Calculated properties

## MgCuPI in R3m
r2SCAN+D3(BJ) results
magnetic moment: 0.09 μB per atom

## Ta₃Mn₃Sb₂ in Pmm2
DFT (r2SCAN) results
magnetic moment: 0.95 μB per atom

## TiCu in P6₃/mmc
DFT-PBEsol results
magnetic moment: 0.35 μB per atom

## Sr₂SiMnO₆ in P3̄m1
DFT-PBEsol results
remark: not the ground state
magnetic moment: 0.30 μB per atom

## MnCo₃ in P6̄m2
DFT (LDA) results
magnetic moment: 0.41 μB per atom
measured: Co0.75Mn0.25 (alloy, Fm-3m): saturation moment per atom 0.5 μB (magnetisation)

## Pb₂CuTeO₆ in I4/m, +1% biaxial strain in the (001) plane
hybrid DFT (HSE06) results
magnetic moment: 0.10 μB per atom

## Nb2Co2CuAg in Pmma, +3% shear strain between [100] and [010]
WC results
magnetic moment: 0.20 μB per atom

## Mn₆AgZnN₂ in P4/mmm
DFT (LDA) results
magnetic moment: 0.87 μB per atom

## VSeTe in P6̄m2, -3.6% biaxial strain in the (0001) plane, other dimensions held
rev-vdW-DF2 results
magnetic moment: 0.28 μB per atom

## MgMnTe₂ in P3m1
DFT-PBE results
remark: not the ground state
magnetic moment: 1.25 μB per atom

## Ba₂FeNbO₆ in P4/mmm, spins alternating (001) planes
DFT (r2SCAN) results
magnetic moment: 0.00 μB per atom

## CsMnHfF7 in Cmcm
PBE+U results
magnetic moment: 0.50 μB per atom